crystal, space group, system, expt., functional, volume [A^3/atom]
Br6 Ge1 Zn1, "C2/c, no. 15", -, -, DFT (r2SCAN), 37
Ni1 Sn6 Y2, "Cmmm, no. 65", -, -, DFT (r2SCAN), 24
K3 Se14 Sn4 Y15, "P-1, no. 2", -, -, DFT (r2SCAN), 27
Hg1 O3 Ti1, "P-1, no. 2", -, -, DFT (r2SCAN), 13
F1 La4 N2, "P-3m1, no. 164", -, -, DFT (PBEsol), 21
Al2 Bi1 F3 O3, "P31m, no. 157", -, -, r²SCAN+D4, 12
Co1 Mn3 Ti2, "P63/mmc, no. 194", NSP calculation, -, DFT (r2SCAN), 12
Ge1 Se3 Zn1, "P2221, no. 17", -, -, r²SCAN+rVV10, 25
Ba1 Co1 S2, "P21/m, no. 11", -, "Ba1 Co1 S2 (Cmme): volume = 23.35 Å³/atom (295 K, diffraction)", DFT (r2SCAN), 23
Sc2GeSe, R-3m, -, -, DFT (r2SCAN), 21
Co4 Fe9 Zn12, "I4/mmm, no. 139", -, -, DFT (r2SCAN), 13
Mn2 O6 Sc1 Ta1, "R3, no. 146", -, -, r²SCAN+U, 12
Ba3 O1 Si1, "Cmcm, no. 63", -, -, r²SCAN+rVV10, 32
Hf2Ta2N5, C2/m, -, -, DFT (r2SCAN), 12
Ba1 Cu1 Li1 S4 Sn1, "I-4, no. 82", -, -, r²SCAN+rVV10, 23
Ti(SO4)(OH)2, P21/c, -, -, DFT (r2SCAN), 12
Au1 Ga24 In7 P32, "P-42m, no. 111", -, -, r²SCANh, 21
Hf1 Nb1 Te4, "P2/m, no. 10", -, -, DFT (r2SCAN), 30
Y2Si3, Cmcm, -, -, DFT (r2SCAN), 20
Cs1 Ge12 Te2 Y14, "Immm, no. 71", -, -, DFT (r2SCAN), 25
Bi2 Pb1 S4, "R-3m, no. 166", -, Bi2 Pb1 S4 (Pnma): volume = 24.86 Å³/atom (diffraction), DFT (r2SCAN), 27
Be3 Li1 Na1 O4, "I4/m, no. 87", -, -, DFT (r2SCAN), 8
SbB4Br4, P4/nnc, -, -, r²SCAN+rVV10, 23
TiO2, I4/mmm, -, TiO2 (P42/mnm): volume = 10.41 Å³/atom (diffraction), hybrid DFT (HSE06), 12
B3 Hg1 Sc2, "R-3m, no. 166", -, -, DFT (r2SCAN), 13
Ba2OTe, P4/nmm, -, "volume = 31.49 Å³/atom (200 K, diffraction)", r²SCAN+rVV10, 32
Au4 Ba1 Mg2, "I4/mmm, no. 139", -, -, DFT (r2SCAN), 22
Ge1 Li1 N4 V1 Zn1, "I-4, no. 82", -, -, r²SCAN+rVV10, 11
Zr2GeO6, C2/c, -, -, DFT (r2SCAN), 11
As10 Ga13 Rb3, "Pm-3, no. 200", -, -, r²SCAN+rVV10, 24
Ca5 Mn2 O8, "Immm, no. 71", -, -, r²SCAN+U, 13
Ba8Ti6O19(O2), P4/nmm, -, -, r²SCAN+U+rVV10, 14